{"compound": "tetragonal Y2PdMn3Ga4", "space_group": "P-4m2", "method": "PBEsol", "E_form [eV/atom]": -0.31}
{"compound": "rhombohedral Cd2HgZn2Te5", "space_group": "R3m", "system": "R3m ordered phase, 20% dissimilar pairs", "method": "HSE06", "calculated band gap [eV]": 1.12}
{"compound": "cubic ScSn2TaO6", "space_group": "Fm-3m", "method": "PBEsol", "E_form [eV/atom]": -2.34}
{"compound": "tetragonal CuC4N6", "space_group": "P42/mnm", "system": "same cell size and shape as MnC4N6", "method": "HSE06", "largest on-site spin moment [Bohr magnetons]": 0.762, "observed": "unstrained CuC4N6 (Pnnm): ordered moment = 1.05 μB (powder, for Cu)"}
{"compound": "MgTiN2", "space_group": "P3m1", "method": "HSE06", "remark": "doubtful: it includes the strain energy of another functional's geometry", "E_form [eV/atom]": -1.30}
{"compound": "tetragonal CaCoSb2", "space_group": "P4/nmm", "method": "LDA+SOC", "average DOS within approximately ±0.2 eV of the Fermi level [states/eV per atom]": 0.632, "largest on-site spin moment [Bohr magnetons]": 0.558, "largest orbital moment magnitude on any atom [Bohr magnetons]": 0.045}
{"compound": "tetragonal Ru2CoPt4Cu", "space_group": "P4/mmm", "system": "ε_biax = -0.5% in the (001) plane", "method": "r2SCAN-L", "average DOS within approximately ±0.2 eV of the Fermi level [states/eV per atom]": 0.960, "spin polarisation in the vicinity of the Fermi level [%]": -17.85, "largest on-site spin moment [Bohr magnetons]": 1.982}
{"compound": "monoclinic Cd2Ge2Sb3P", "space_group": "C2", "method": "HISS", "calculated direct band gap [eV]": 0.752}
{"compound": "cubic TiIr2Al", "space_group": "Fm-3m", "method": "LAK", "average DOS within approximately ±0.2 eV of the Fermi level [states/eV per atom]": 1.222, "average Fermi velocity [10⁵ m/s]": 2.052}
{"compound": "tetragonal ScMnPt2", "space_group": "P4/mmm", "method": "WC", "average volume per atom [Å³ per atom]": 15.5}
{"compound": "rhombohedral Cd7S5SeTe", "space_group": "R3m", "method": "HSE06", "calculated band gap [eV]": 0.00}
{"compound": "rhombohedral Pb3SnHgS5", "space_group": "R3m", "method": "HSE06", "theoretical density [g/cm3]": 7.354, "average distance from each atom to its closest neighbor [Å]": 2.902, "unit cell dimension a [Å]": 4.145, "c-axis length [Å]": 50.12, "mean distance between the sulfur site and the 6 closest atoms [Å]": 2.920}
{"compound": "cubic UV2", "space_group": "Fd-3m", "system": "+4.5% [001] uniaxial strain", "method": "HISS", "calculated band gap [eV]": 0.00}
{"compound": "tetragonal BaLuTe2Cl", "space_group": "P4/mmm", "method": "TASK", "directional harmonic mean hole mass ⟨1/mh*⟩⁻¹ [m_e]": 0.404}
{"compound": "monoclinic Zr2SOH2Br2", "space_group": "Pm", "method": "HSE06+D3", "average volume per atom [Å³ per atom]": 17.2}
{"compound": "tetragonal InYPd5AsP", "space_group": "P4mm", "method": "r2SCAN", "average DOS within approximately ±0.2 eV of the Fermi level [states/eV per atom]": 0.395}